With HSE06, we obtain for Pd1 Te1 Y2 [R3̄m, No. 166] a computed band gap of 0.00 eV.
Calculations on Au1 In1 Ni2 [P4/mmm, No. 123] with HSE12s yield a computed band gap of 0.00 eV.
With r2SCAN, we obtain for Cd1 Te4 Zn3 [Pmm2, No. 25] a lowest zone-center optical phonon frequency (negative if imaginary) of 39.95 cm^-1, a κ_l,avg (300 K) of 7.670 W m-1 K-1 and an average κ_L at 300 K (isotopically pure) of 7.864 W m-1 K-1.
Calculations on F6 K2 Mg1 Zn1 [Fm3̄m, No. 225] with PBEsol yield a Voigt–Reuss–Hill shear modulus of 40.45 GPa, an E_Hill of 103.0 GPa, a C11 of 133.2 GPa, a C12 of 46.84 GPa and a C44 of 38.75 GPa.
With vdW-DF, we obtain for In2 Mg1 S4 [P4̄2m, No. 111] a volume per atom of 27.3 Å³/atom. In experiments on In2 Mg1 S4 (Fd-3m), the volume is 21.80 Å³/atom (diffraction).
Calculations on Au1 Ni1 Sr4 [P4/mmm, No. 123] with HSE06 (remark: without LO-TO splitting) yield a top zone-centre optical mode of 130 cm^-1.
With HSE06+D3(BJ), we obtain for CdAl2SnO6 [P-3m1] an electron effective mass m* of 0.43 mₑ.
With rMS-RPBEl, we obtain for Sc4As3S [Cmmm] an electronic density of states near the Fermi level (within about 0.2 eV) of 0.225 states/eV per atom.
Calculations on LaTaO4 [I41/a] (+1.2% biaxial strain in the (001) plane) with PBEsol yield a lowest zone-center optical phonon frequency (negative if imaginary) of 65.89 cm^-1.
Calculations on Cs1 Ir3 O6 Rb2 [Cm, No. 8] with r2SCAN (remark: without LO-TO splitting) yield a top zone-centre optical mode of 579 cm^-1.
Calculations on As1 Fr1 Na2 O4 [I4̄2m, No. 121] with PET-MAD-S 1.6 (machine-learned potential) yield a volume per atom of 17.7 Å³/atom.
Calculations on L12 Pd₃Sn with LDA (remark: without LO-TO splitting) yield a top zone-centre optical mode of 214 cm^-1.
With optB88-vdW, we obtain for Co4 Hf1 Mo1 [F4̄3m, No. 216] a volume per atom of 12.6 Å³/atom.
With LDA, we obtain for Ta2NbGeSi5 [C2] (remark: doubtful: it includes the strain energy of another functional's geometry) an enthalpy of formation of -0.53 eV/atom.
With PBEsol, we obtain for Au1 In1 Se2 [R3̄m, No. 166] a volume per atom of 27.3 Å³/atom.
With PBEsol, we obtain for Na2 Rb2 Se1 Te1 [P4mm, No. 99] (remark: without LO-TO splitting) a top zone-centre optical mode of 193 cm^-1.
With LDA, we obtain for Ba1 S3 Zr1 [Cmmm, No. 65] (remark: doubtful: it includes the strain energy of another functional's geometry) an enthalpy of formation of -1.93 eV/atom.
Calculations on La1 Na1 Te2 [R3̄m, No. 166] with HSE06 yield an electron effective mass m* of 0.45 mₑ.
Calculations on Ti2RhPtZn2 [P-6m2] with r2SCAN yield a compression modulus of 174 GPa.
Calculations on Bi1 Nb1 O4 [Pbcn, No. 60] with r2SCAN yield an electron effective mass m* of 1.28 mₑ.
Calculations on Ba2 Cd1 Sn2 Zn1 [C2/m, No. 12] with HISS yield an electronic density of states near the Fermi level (within about 0.4 eV) of 0.190 states/eV per atom.
Calculations on Ba2AlNbO6 [Fm-3m] (at 3 GPa) with r2SCAN yield a static dielectric constant of 24.7.
With MS1, we obtain for C1 Si9 [I4̄, No. 82] a hole eff. mass (directional harmonic avg.) of 0.388 mₑ.
With HISS, we obtain for Ge2 Ni1 Pd2 Ru1 [P4̄m2, No. 115] a compression modulus of 174 GPa.